First-principles data

intermetallic La2Cd17 (R-3m) | DFT-r2SCAN | volume per atom: 23 Å^3/atom [expt.: La2Cd17 (P63/mmc): volume 22.81 Å³/atom (diffraction)]
NdAgPo2 (P212121) | DFT-r2SCAN | volume per atom: 34 Å^3/atom
intermetallic Li7In (Fm-3m) | DFT-r2SCAN | volume per atom: 19 Å^3/atom
AuBr4KO12 (P1) | DFT-r2SCAN | volume per atom: 17 Å^3/atom
HgN5Si2Ti2 (P-3m1) | r2SCAN+rVV10 | volume per atom: 11 Å^3/atom
intermetallic Cu2Al (P-62m) | DFT-r2SCAN | volume per atom: 12 Å^3/atom
barium indium selenide (BaIn2Se) (P4/mmm) | r2SCAN+rVV10 | volume per atom: 32 Å^3/atom
Sr2YTaO6 (P21/c) | DFT-r2SCAN | volume per atom: 14 Å^3/atom [expt.: volume 14.04 Å³/atom (293 K, diffraction)]
zirconium telluride (ZrTe3) (P21/m) | optB86b-vdW | volume per atom: 29 Å^3/atom [expt.: volume 28.95 Å³/atom (293 K, diffraction)]
FO2V (Pna21) | DFT-r2SCAN | volume per atom: 12 Å^3/atom
YIr3GaSi (C2/m) | DFT-PBEsol | volume per atom: 16 Å^3/atom
AgCl3S3Zr2 (P31m) | r2SCAN+rVV10 | volume per atom: 25 Å^3/atom
SrZn2O3 (Cmc21) | DFT-r2SCAN | volume per atom: 14 Å^3/atom
BMgO3Rb (P213) | r2SCAN+rVV10 | volume per atom: 14 Å^3/atom
intermetallic RhPdGa (Pnma) | DFT-r2SCAN | volume per atom: 14 Å^3/atom
B2 AlCo (Pm-3m) | DFT-PBEsol | volume per atom: 11 Å^3/atom